Ca5SeS3Te [Cm], same cell size and shape as Sr5SeS3Te
functional: r2SCAN
remark: without LO-TO splitting
top optical phonon: 205 cm-1

CdTl2F4 [I4/mmm]
functional: r2SCAN
remark: without LO-TO splitting
top optical phonon: 430 cm-1

Ga2AgLiTe4 [I-4], ε_[110] = +2.4%, uniaxial
functional: HSE06
remark: without LO-TO splitting
top optical phonon: 303 cm-1

CdZn2HgSSe3 [Cm], (001)-plane biaxial strain: +1.5%
functional: PBEsol
remark: without LO-TO splitting
top optical phonon: 264 cm-1

VAs2 (vanadium diarsenide) [P6422]
functional: r2SCAN
remark: without LO-TO splitting
top optical phonon: 207 cm-1

In3IrAu2 [P4/mmm], on the lattice of Mg3IrAu2
functional: HSE06
remark: without LO-TO splitting
top optical phonon: 195 cm-1

OII-hafnium oxide, ε_[010] = -3%, uniaxial
functional: r2SCAN
remark: without LO-TO splitting
top optical phonon: 715 cm-1
expt.: unstrained HfO2 (P21/c): highest zone-centre phonon 773 cm⁻¹ (Raman scattering)

CdAl2O4 (cadmium aluminate) [P-42m]
functional: PBEsol
remark: doubtful: two programs disagree under PBEsol; without LO-TO splitting
top optical phonon: 715 cm-1

Al5InAsSb5 [P3m1], (11-20)-plane biaxial strain: -1.5%
functional: r2SCAN
remark: without LO-TO splitting
top optical phonon: 370 cm-1

Zn2HgMgTe4 [P3m1]
functional: PBEsol
remark: without LO-TO splitting
top optical phonon: 272 cm-1

AgRb3Te [P63/m]
functional: SevenNet-l3i5 (machine-learned potential)
remark: without LO-TO splitting
top optical phonon: 166 cm-1

Ag3Pt [Pm-3m], (111)-plane biaxial strain: +2%, cell clamped out of plane
functional: HSE06
remark: without LO-TO splitting
top optical phonon: 157 cm-1